First-principles data

rubidium gold sulfide (RbAuS) [Cmcm] by PBE -> formation energy per atom -0.78 eV atom⁻¹
CrMoF6 [R-3] by r²SCAN -> largest local moment 2.34 Bohr magnetons, μ_0M 0.00 T, energy of the lowest non-ferromagnetic order relative to the ferromagnetic state -11.4 meV per magnetic atom
thallium indium disulfide-II by r²SCAN+rVV10 -> energy liberated on incorporation of O2 4.06 eV per molecule, O2 mass uptake (step 1) 33.4 %
wurtzite magnesium selenide [P63mc] by r²SCAN+rVV10 -> volume 26.0 Å3/atom
barium nickel oxide (BaNiO2) [P21/m] by r²SCAN+U -> magnetic moment 0.50 Bohr magnetons per atom
Mn2O2F [Imma] by r²SCAN -> volume 11.0 Å3/atom
ReB [P-6m2] by r²SCAN -> volume 10.6 Å3/atom
Ca3ScBN4 [C2/m] by r²SCAN -> magnetic moment 0.00 Bohr magnetons per atom
intermetallic PrNi4Cd [F-43m] by r²SCAN -> theoretical density 9.13 g cm⁻³, energy above the lowest-energy combination of other phases 14 meV/atom, total density of states (TDOS) at E_F 0.47 per eV per atom
intermetallic K5AuBi2 [I4/mcm] by r²SCAN+rVV10 -> magnetic moment 0.00 Bohr magnetons per atom
tungsten cobalt silicide (WCoSi) [P4122], spin-unpolarized by r²SCAN -> theoretical density 12.48 g cm⁻³, E_coh 6.11 eV atom⁻¹, total density of states (TDOS) at E_F 0.74 per eV per atom
Zr3Te4I4 [P3m1] by r²SCAN+D4 -> volume 35.8 Å3/atom
MoTeSe [P-3m1] by r²SCAN+rVV10 -> formation energy per atom -0.50 eV atom⁻¹
silver ruthenium fluoride (AgRuF7) [Imma] by PBE -> volume 18.8 Å3/atom; vs observed: AgRuF7 (P21/c): volume 14.41 Å³/atom (diffraction)
Ag2PbCu2Pd2O8 [Fmmm] by r²SCAN (remark: the magnetic order is undecided) -> largest local moment 0.49 Bohr magnetons, μ_0M 0.04 T, abs(P(E_F)) 23 %, energy of the lowest non-ferromagnetic order relative to the ferromagnetic state -1.3 meV per magnetic atom
barium orthosilicate [Cmcm] by r²SCAN -> magnetic moment 0.00 Bohr magnetons per atom
strontium indium ruthenium oxide (Sr2InRuO6) [P21/c] by r²SCAN -> volume 13.0 Å3/atom
Mg2HgF6 [R3] by HSE06 -> calculated E_g (direct) 4.71 eV, theoretical density 5.14 g cm⁻³, energy above the lowest-energy combination of other phases 62 meV/atom
Tl2TeCl6 [Fm-3m] by r²SCAN -> magnetic moment 0.00 Bohr magnetons per atom
K2Be(CO3)2 [C2/c] by r²SCAN+rVV10 -> magnetic moment 0.00 Bohr magnetons per atom
TlPbF6 [Amm2] by r²SCAN -> magnetic moment 0.00 Bohr magnetons per atom
intermetallic CoIr [P4/mmm] by PBEsol -> theoretical density 17.15 g cm⁻³, total density of states (TDOS) at E_F 1.16 per eV per atom
tellurium dioxide [Fdd2] by HSE06 -> calculated band gap 4.37 eV; vs observed: TeO2 (P43212): band gap 3.69 eV (powder, 295 K, diffuse reflectance)
scheelite strontium tungstate [I41/a] by an optimally tuned hybrid (PBE-based) -> tuned fraction of short-range exact exchange 25.4 %, Wannier spread Ω of the orbital used for tuning 1.08 Å²
manganese tungsten bromide (Mn3W2Br12) [P2/m] by r²SCAN+U+rVV10 -> formation energy per atom -0.88 eV atom⁻¹
vanadium cobalt boride (V2CoB5) [Cmcm] by r²SCAN -> volume 7.7 Å3/atom
magnesium cobalt nickel boride (Mg3Co5Ni4B6) [P2] by r²SCAN -> theoretical density 6.25 g cm⁻³, energy above the lowest-energy combination of other phases 10 meV/atom, E_coh 4.98 eV atom⁻¹, total density of states (TDOS) at E_F 0.27 per eV per atom
intermetallic Hf2MnIn [Fm-3m] by r²SCAN -> formation energy per atom -0.02 eV atom⁻¹
ScCdIn2 [P4/mmm] by r²SCAN -> formation energy per atom -0.40 eV atom⁻¹
mercury gold iodide (Hg2Au7I11) [C2] by PBE -> formation energy per atom -0.13 eV atom⁻¹
Al3BP4 [P63mc] by r²SCAN -> magnetic moment 0.00 Bohr magnetons per atom
Rb2AgInCl6 double perovskite [Fm-3m], gap: HSE06, wavelength: 589, thickness: 500 by r²SCAN+rVV10 with independent particles and HSE06's gap -> ε_∞ (IPA) 3.29